BaSnOsO$_6$ (C2) was studied in SevenNet-0 (machine-learned potential), where its V/N equals 16.3 A^3/atom. MoZn$_3$ (P6$_3$/mmc) was studied in MACE-MPA-0 (machine-learned potential), where its V/N equals 14.4 A^3/atom. BeZnSe$_2$ (Pmc2$_1$) was studied in PET-MAD-S 1.6+D3(BJ) (machine-learned potential), where its V/N equals 19.5 A^3/atom. Within HSE06, Cs$_2$CuAgO$_2$ (Fmmm) is found to have a V/N of 26.4 A^3/atom. IrPd$_3$ (I4/mmm) was studied in r2SCAN, where its V/N equals 14.6 A^3/atom. Fr$_3$Cu$_3$Sb$_2$ (R$\bar{3}$m) was studied in PBEsol, where its V/N equals 34.5 A^3/atom. Within r2SCAN, rock-salt InN (Fm$\bar{3}$m) is found to have a V/N of 12.7 A^3/atom. In experiments on InN (P63mc), the volume is 15.39 Å³/atom (diffraction). Within r²SCAN+rVV10, K2Mg2Si2O7 (P-31m) is found to have a V/N of 11.2 A^3/atom. Within PBEsol, TlHF$_2$ (I4/mcm) is found to have a V/N of 15.1 A^3/atom. Within r2SCAN, Ba$_2$PbPdO$_4$ (I4/mmm) is found to have a V/N of 17.5 A^3/atom. Within PBEsol, RbKTlFeO4 (I-4) (remark: not the ground state) is found to have a V/N of 17.9 A^3/atom. NiPtAl (Pnma) was studied in mBEEF, where its V/N equals 12.7 A^3/atom.